Q: What does HSE03 give for AcMnTeO6 [P-31m, #162] (remark: not the ground state)?
A: The net magnetic moment μ is 0.33 μ_B/atom.

Q: What does PBEsol give for Ba2MnSe4 [Fmmm, #69] (remark: not the ground state)?
A: The net magnetic moment μ is 0.00 μ_B/atom.

Task: estimate the PBEsol result for Co5Au [Cmmm, #65].
Answer: net magnetic moment μ 1.36 μ_B/atom

Q: What does PBEsol give for Fe5Cd [Cmmm]?
A: The net magnetic moment μ is 1.99 μ_B/atom.

Q: What does r2SCAN+rVV10+SOC give for NiOBr [Pmmn, #59]?
A: The net magnetic moment μ is 0.34 μ_B/atom.

Task: estimate the PBEsol+SOC result for GdTiO3 [P63/mmc, #194].
Answer: net magnetic moment μ 1.35 μ_B/atom
Experimentally, GdTiO3 (Pnma) has a saturation moment per atom of 1.216 μB (single crystal, 5 K, vibrating-sample magnetometry at 9 T).

Task: estimate the r2SCAN result for ScMn3Au12 [P4/mmm, #123] (remark: not the ground state).
Answer: net magnetic moment μ 0.86 μ_B/atom

Q: What does PBEsol+SOC give for Pu [I4/mmm]?
A: The net magnetic moment μ is 0.00 μ_B/atom.

Task: estimate the HSE06 result for TlMnBr3 [Pm-3m, #221].
Answer: net magnetic moment μ 0.00 μ_B/atom

Q: What does r2SCAN give for RhCo4Ga5 [P4/mmm] (+0.5% uniaxial strain along [001])?
A: The net magnetic moment μ is 0.19 μ_B/atom.

Task: estimate the r2SCAN+rVV10 result for Cs2InCrCl6 [Fm-3m] (on the lattice of Cs2InCrBr6).
Answer: net magnetic moment μ 0.30 μ_B/atom

Q: What does WC give for defect chalcopyrite MnGa2Se4 (-0.5% [001] uniaxial strain)?
A: The net magnetic moment μ is 0.71 μ_B/atom.

Q: What does PBEsol give for CePd2Al3In5 [Cm, #8] (-3% (100) biaxial strain)?
A: The net magnetic moment μ is 0.09 μ_B/atom.

Task: estimate the PBEsol result for TiAlO3 [R-3] (+1.5% biaxial strain in the (0001) plane, other dimensions held).
Answer: net magnetic moment μ 0.20 μ_B/atom

Q: What does SCAN+rVV10 give for SrMnSb2 [P4/nmm, #129]?
A: The net magnetic moment μ is 0.00 μ_B/atom.

Q: What does HSE06 give for BaFeSbO6 [P312, #149]?
A: The net magnetic moment μ is 0.33 μ_B/atom.